Computed values

BLYP run on rock-salt BaO (Fm-3m) finished: static εr = 94.8; vs lab value: static permittivity 34 (dielectric measurement up to radio frequencies)
PBE run on monoclinic double perovskite strontium yttrium niobate finished: static εr = 37.4; vs lab value: static permittivity 32 (ceramic, microwave frequency)
PBE+D3 run on Ba3NiTa2O9 (barium nickel tantalate) (#164) finished: static εr = 28.1; vs lab value: static permittivity 23 (perovskite, ceramic, microwave, about 7 GHz)
PBEsol run on Ca4GdO(BO3)3 (gadolinium calcium oxyborate) (#8) (remark: on the crystal relaxed again in that) finished: static εr = 11.4; vs lab value: static permittivity 13.3 (along b, capacitance at 100 kHz)
r2SCAN+D4 run on B4C (boron carbide) (#8) finished: static εr = 7.8; vs lab value: B4C (rhombohedral, R-3m): static permittivity 10
revPBE+D3 run on BaLa2ZnO5 (#140) finished: static εr = 34.2; vs lab value: static permittivity 20.3 (polycrystal, microwave dielectric measurement)
r2SCAN+rVV10, with HSE06's ε∞ run on spinel zinc chromite finished: static εr = 9.2
RPBE run on corundum-type Mg4Ta2O9 (P-3c1) finished: static εr = 14.0; vs lab value: static permittivity 11.5 (powder, microwave dielectric measurement)
r2SCAN0 run on bismuthinite (bismuth(III) sulfide) (#62) finished: static εr = 61.7; vs lab value: static permittivity 100 (single crystal)
BLYP run on ZrSe3 (zirconium triselenide) (#11) (remark: it relaxed far from the starting structure) finished: static εr = 7.8
RPBE run on BaY2ZnO5 (#62) finished: static εr = 26.9; vs lab value: static permittivity 15.4 (ceramic, microwave frequency)
PBE0 run on rock-salt silver chloride (#225) finished: static εr = 13.9; vs lab value: static permittivity 12.3 (cerargyrite)
LDA run on rock-salt RbCl (Fm-3m) finished: static εr = 4.9; vs lab value: static permittivity 4.9 (NaCl structure, 300 K, 500 Hz to 20 MHz)
B3LYP run on Bi2ZnB2O7 (bismuth zinc oxyborate) (#32) finished: static εr = 21.6; vs lab value: static permittivity 36.8 (orthorhombic, single crystal, 298 K, component eps11, constant stress)
r2SCANh run on hexagonal yttrium indium oxide (#185) finished: static εr = 12.3; vs lab value: static permittivity 10 (295 K, impedance spectroscopy)
PBEsol+U run on scheelite-type europium(II) tungstate (remark: on the crystal relaxed again in that, with a U of 8.8 eV on Eu and 6.2 eV on W) finished: static εr = 10.2; vs lab value: static permittivity 7.3 (scheelite type, at 450 kHz)